[LAK] PbTaCSn in Pmm2, orthorhombic: DOS within ~0.2 eV of EF = 0.289 states/eV per atom, Fermi velocity averaged over the Fermi surface = 5.562 10⁵ m/s
[GGA-PBE] CdHfSi2O7 in C2: ρ = 5.515 g/cc, mean distance to the closest neighbouring atom = 1.733 Å, cell length a = 6.870 Å, lattice parameter b = 8.651 Å, c-axis length = 4.769 Å, interaxial angle β in the conventional cell = 102.8 deg
[r²SCAN] α-NaOH in Cmcm, +4.5% biaxial strain in the (001) plane (remark: doubtful): shortest Na–neighbor distance in the first coordination shell = 2.287 Å
[GGA-PBE] PtWTa2Si4 in Pm, monoclinic, [010] axis strained uniaxially by -0.75%: cell volume per atom = 15 Å^3/atom
[GGA-PBE] Si3N4 in Fd-3m, cubic, keeping the Ge3N4 lattice: calculated band gap Eg = 2.7 eV; vs expt.: unstrained Si3N4 (amorphous): band gap = 5.0 eV (stoichiometric)
[GGA-PBEsol] NbTaSrLi2O7 in I4mm, tetragonal: energy per atom referenced to the P4/mmm atomic arrangement = -0.106 meV per atom
[GGA-PBEsol] ordered W0.75Mo0.25O3 in Pmm2, orthorhombic: cell length a = 5.301 Å, lattice parameter b = 10.61 Å, c-axis length = 3.957 Å, ρ = 6.266 g/cc, mean distance to the closest neighbouring atom = 1.818 Å, shortest W–neighbor distance in the first coordination shell = 1.752 Å
[GGA-PBE] TiVMn in Imma, on the lattice of ZrVMn: calculated band gap Eg = 0.0 eV
[r²SCAN+D3(BJ)] Al3InP2Sb2 in Pm, monoclinic: hole effective mass (harmonic mean over directions) = 0.214 m_0
[GGA-PBE] Hf2TiS4Se2, 2D sheet: hole effective mass (harmonic mean over directions) = 0.178 m_0
[PW91] rock-salt SrSe: cell volume per atom = 31 Å^3/atom; vs expt.: volume = 30.23 Å³/atom (diffraction)
[LDA] rock-salt LiCl in Fm-3m, cubic, under 6 GPa: me* = 0.39 m_0
[SevenNet-l3i5 (machine-learned potential)] ordered Sn0.25Si0.75O2 in Fmm2, orthorhombic: enthalpy of formation = -2.4 eV per atom
[WC] Co4ZrSrAs4 in C2/m, monoclinic, FM ordering (remark: doubtful: it includes the strain energy of another functional's geometry): enthalpy of formation = -0.6 eV per atom
[GGA-PBEsol] SnPd2Li in Fm-3m, cubic: cell length a = 6.253 Å, ρ = 9.197 g/cc, mean distance to the closest neighbouring atom = 2.708 Å; vs expt.: a = 6.264 Å (Heusler L21, 300 K, powder XRD)
[MS2] ordered Sn0.75Si0.25C in P-43m, cubic: hole effective mass (harmonic mean over directions) = 0.502 m_0
[GGA-PBEsol] BiInLi2 in Fm-3m, cubic, under 2 GPa: longitudinal wave velocity of the polycrystalline aggregate = 3.288 km s⁻¹, polycrystalline transverse sound velocity = 1.812 km s⁻¹, Debye characteristic temperature from elastic data = 220.6 K
[PET-MAD-S 1.6 (machine-learned potential)] ordered Sn0.5Ge0.5O2 in I41md, tetragonal, ε_biax = -1.5% in the (001) plane: cell volume per atom = 11 Å^3/atom
[PET-MAD-S 1.6 (machine-learned potential)] AlGa2In3Sb6 in P3m1, trigonal: G_Hill = 25.10 GPa, polycrystalline Young's modulus (Hill) = 63.65 GPa, elastic constant C11 = 81.52 GPa, elastic constant C12 = 30.70 GPa, elastic constant C13 = 22.98 GPa, elastic constant C33 = 95.19 GPa
[PBE+D3(BJ)] PbSiP2 in R3m, rhombohedral, ε_biax = -0.8% in the (0001) plane: cell volume per atom = 25 Å^3/atom
[r²SCAN] α-Ti in P63/mmc (remark: doubtful): Fermi velocity averaged over the Fermi surface = 2.944 10⁵ m/s
[GGA-PBEsol] Ti2NbTa2C5 in R3m, -3% uniaxial strain along [1-100], other dimensions held: mean distance to the closest neighbouring atom = 2.145 Å, shortest C–neighbor distance in the first coordination shell = 2.115 Å, d_max from C to its first coordination shell = 2.207 Å
[rSCAN] RuTaBa2O6 in P4/mmm, tetragonal: net spin moment = 0.1 Bohr magnetons per atom
[HSE06] GaB2AsSb2 in P3m1, trigonal: calculated band gap Eg = 0.0 eV